DFT results

Q: What does r2SCAN give for Ba$_{2}$Zn$_{3}$Si in #187?
A: The N(E) within ~0.2 eV of E$_{F}$ is 0.492 states/eV per atom, the intraband plasma frequency ω$_{p}$ (isotropic average) is 3.649 eV, the ħω_p,ab is 4.293 eV, the Drude plasma frequency for light polarized along c is 1.756 eV, the direction-averaged resistivity scaling figure of merit (ρ$_{0λ}$) is 22.63 10⁻¹⁶ Ω m² and the in-plane ρλ product is 17.28 10⁻¹⁶ Ω m².

Q: What does PBEsol give for Cu$_{2}$InGaSe$_{2}$S$_{2}$ in #42?
A: The volume per atom is 21.0 Å3/atom.

Q: What does r2SCAN give for MgC2 in P42/mnm (-0.5% biaxial strain in the (001) plane)?
A: The calculated min. direct gap is 3.247 eV.

Task: estimate the SCAN+rVV10 result for Ga3AlNSb3 in Pmm2.
Answer: volume per atom 23.5 Å3/atom

Task: estimate the r2SCAN+rVV10 result for PtSnS$_{2}$Se in #12.
Answer: calculated min. direct gap 1.340 eV

Q: What does r2SCAN give for SnHgS$_{2}$ in #156 (ε_[11$\bar{2}$0] = +0.5%, uniaxial) (remark: doubtful: it relaxed to a cell whose proportions differ from the given one's by over 8%; without LO-TO splitting)?
A: The top zone-centre optical mode is 348 cm-1.

Task: estimate the LC-ωPBE result for GeSi$_{7}$ in #8.
Answer: min. optical phonon freq. at Γ (imag. as negative) 111.4 cm-1

Task: estimate the LDA result for MoN$_{2}$ (molybdenum dinitride) in #194 (ε_[1$\bar{1}$00] = +0.8%, uniaxial).
Answer: volume per atom 9.3 Å3/atom

Q: What does rVV10 give for SeOF$_{2}$ (seleninyl fluoride) in #29 (under 4 GPa pressure)?
A: The volume per atom is 13.6 Å3/atom.
Experimentally, SeOF2 (Pca21) at ambient pressure has a volume of 16.44 Å³/atom (diffraction).

Task: estimate the PBEsol result for Cu2MnZrSe4 in Amm2 (on the lattice of Cu2MnZrS4).
Answer: mean nearest-neighbour distance 2.299 Å and mean Se-site bond distance (CN = 4) 2.333 Å

Task: estimate the PBEsol result for Zr5Si in Cmmm.
Answer: calculated energy gap 0.00 eV

Q: What does PBEsol give for Sn$_{2}$Ge$_{3}$S$_{2}$Te$_{3}$ in #8?
A: The min. optical phonon freq. at Γ (imag. as negative) is 34.96 cm-1.